ScV6Sn6 (P6/mmm): calculated and measured properties

Lattice constant a: measured: 5.473 Å (295 K, powder X-ray diffraction); 5.474 Å (single crystal, 295 K, single-crystal X-ray diffraction) | calculated: DFT (PBE) 5.466 Å
Lattice constant c: measured: 9.199 Å (single crystal, 295 K, single-crystal X-ray diffraction); 9.172 Å (295 K, powder X-ray diffraction) | calculated: DFT (PBE) 9.247 Å
Band gap: measured: 0 eV (metallic, no gap) | calculated: r2SCAN meta-GGA 0.00 eV